Task: estimate the mBEEF result for a (10-10)-oriented slab of LiLaAg₂P₂ (film thickness ~15 Å, plane indexed on the ordered lattice).
Answer: theoretical Eg (direct) 0.563 eV

Task: estimate the HSE06 result for SrNiCu₂Ga₄ (R-3m).
Answer: theoretical energy band gap 0.00 eV

Task: estimate the DSH result for CaIrO3-type MgGeO₃.
Answer: theoretical largest spacing between adjacent energy levels near the Fermi level 6.035 eV and theoretical occupied-unoccupied gap 6.035 eV
Experiment gives MgGeO3 (Pbca) an optical gap of 5.68 eV (polycrystal, 295 K, diffuse reflectance).

Task: estimate the HSEsol result for an arsenic dopant on a sulfur site in AuCu₂GaS₄ (I-42m) (1 out of 16).
Answer: DOS within ~0.4 eV of EF 0.421 states/eV per atom

Q: What does OFR2 give for TiCu₂Ag₂Al (Amm2) (remark: doubtful: it includes the strain energy of another functional's geometry)?
A: The mixing energy relative to TiCu₄Al and TiAg₄Al in the Cmmm structure is 36.28 meV per atom.

Task: estimate the PET-MAD-S 1.6 (machine-learned potential) result for an antimony dopant on a germanium site in Ti₄AlGeC₂ (P-6m2) (1 out of 4).
Answer: energy of substitution 0.40 eV

Task: estimate the SevenNet-l3i5+D3(BJ) (machine-learned potential) result for a free-standing 2D crystal of MgS₂C₂O₆F₆ (R-3) (2-layer stack).
Answer: cleaving energy 0.14 J/m^2

Task: estimate the PET-OMat-S (machine-learned potential) result for HfNbNiGe₂ (C2/m).
Answer: shear modulus (VRH average) 77.82 GPa, Young's modulus (Voigt–Reuss–Hill average) 201.5 GPa, ν (Hill average) 0.294, longitudinal wave velocity of the polycrystalline aggregate 5.197 km/s, transverse elastic wave velocity in the polycrystal 2.805 km/s and θD from the mean sound velocity 370.2 K